Simulation summary

1. PbRuTeO6 (P312), at 5 GPa: LAK largest atomic spin magnetic moment 1.536 μB
2. Rb2NaAuO (P4/mmm): MACE-MPA-0 (machine-learned potential) E_f -0.8 eV/atom
3. Co₂FeIr₆ (P3̄1m): PBEsol (remark: not the ground state) bulk modulus B 323 GPa
4. lanthanum ferrite (LaFeO₃) (Imma): HSE06 magnetic moment per atom 1.0 μB/atom [observed: LaFeO3 (orthorhombic perovskite, Pnma): saturation moment per atom 0.0088 μB (single crystal, in a saturating field, weak ferromagnetic moment of canted antiferromagnet)]
5. Ag₂SiTe₃ (Cmc2₁): r2SCANh theoretical Eg 1.3 eV
6. IrMnTe₄ (P2/m): vdW-DF-cx density of states N(E) averaged over approximately EF ± 0.2 eV 0.459 states/eV per atom, spin polarization P close to the Fermi level 0.02 %, largest atomic spin magnetic moment 3.425 μB
7. Ca₆Se₈Zr (Fm3̄m): PBEsol electron band mass 0.57 m0
8. GeHf₅N₈ (R3̄m): PBEsol electron band mass 0.26 m0
9. AlO₆Pb₂Ta (Fm3̄m): WC lowest optical phonon frequency at Γ (imaginary shown as negative) 77.05 cm⁻¹
10. NZr₂ (P3̄m1): r²SCAN (remark: without LO-TO splitting) highest Γ-point phonon frequency 488 cm⁻¹
11. MgInAlSeS3 (P1): optB88-vdW theoretical Eg 2.2 eV
12. N₃Nb₂Ti (Cm): HSE06 (remark: doubtful: it includes the strain energy of another functional's geometry) E_f -1.3 eV/atom
13. GeSe₄Sr₂ (Ama2), -1.5% biaxial strain in the (001) plane: PET-OMAD-S (machine-learned potential) average volume per atom 28 Å^3/atom [observed: unstrained GeSe4Sr2 (Ama2): volume 28.70 Å³/atom (diffraction)]
14. ordered Mg₀.₅Zn₀.₅O (I4₁/amd), -2.4% uniaxial strain along [001], other dimensions held: r²SCAN mean NN distance 2.062 Å, d_min(Mg–first shell) 2.045 Å, maximum first-shell bond length around magnesium 2.114 Å
15. Au₃GaSr₂ (Pmm2): HSE06 Debye temperature derived from elastic moduli 146.8 K
16. AlLi₂S₂Se₂Tl (C2): PBEsol average volume per atom 23 Å^3/atom
17. barium yttrium oxide (BaY₂O₄) (Fd3̄m): MACE-MPA-0 (machine-learned potential) isotropic aggregate VP 5.403 km/s, isotropic aggregate VS 2.587 km/s, Debye temperature derived from elastic moduli 330.1 K
18. Sr4BaS5 (I4/mmm): WC hole effective mass mh* harmonically averaged over directions 0.493 m0
19. Mo₃Se₄Te₄W (P3m1), +1.12% shear strain between [1-100] and [11-20]: HSE06+D3(BJ) theoretical Eg 0.7 eV
20. C₃Ge₂ (I4̄m2): MACE-MPA-0 (machine-learned potential) average volume per atom 11 Å^3/atom
21. ErMg₂ (Fd3̄m): HSE06 (remark: doubtful) average volume per atom 26 Å^3/atom [observed: ErMg2 (P63/mmc): volume 25.20 Å³/atom (diffraction)]
22. ordered Sn₀.₁₂₅Si₀.₈₇₅ (R3), +3% biaxial strain in the (0001) plane: r²SCAN average volume per atom 21 Å^3/atom
23. Hf₂HgPt₂Zn (C2/m), -0.8% biaxial strain in the (001) plane: r²SCAN average volume per atom 18 Å^3/atom
24. Ba2ScBiO6 (Fm-3m): rMS-RPBEl average volume per atom 15 Å^3/atom
25. ordered Sn₀.₇₅Ge₀.₂₅O₂ (P4̄m2): GW (G₀W₀@r2SCAN) theoretical smallest direct gap 3.791 eV
26. Ga2S2Se (Cc), -3% biaxial strain in the (001) plane: LDA E_strain 12.47 meV/atom, mean in-plane normal stress in the tension-positive convention -3.272 GPa
27. HgInPTe (R3m), +1.5% biaxial strain in the (10-10) plane: LDA theoretical Eg 0.0 eV
28. Mg₂O₄Pb (Fd3̄m): SevenNet-0 (machine-learned potential) polycrystalline shear modulus in the Voigt-Reuss-Hill approximation 40.47 GPa, VRH Young's modulus 108.2 GPa, C11 137.0 GPa, C12 96.88 GPa, C44 64.57 GPa, ν (Hill average) 0.337
29. K₂NbO₆Ta (Imm2): r2SCAN+D3(BJ) average volume per atom 13 Å^3/atom
30. CHf₂Mg (P6₃/mmc): HSE06 theoretical Eg 0.0 eV
31. zinc-blende mercury telluride, -3% biaxial strain in the (001) plane: LDA average volume per atom 33 Å^3/atom [observed: unstrained HgTe (F-43m): volume 34.01 Å³/atom (diffraction)]
32. FIrS (P3m1), at 6 GPa: HSE06+D3 relative volume change -10.55 %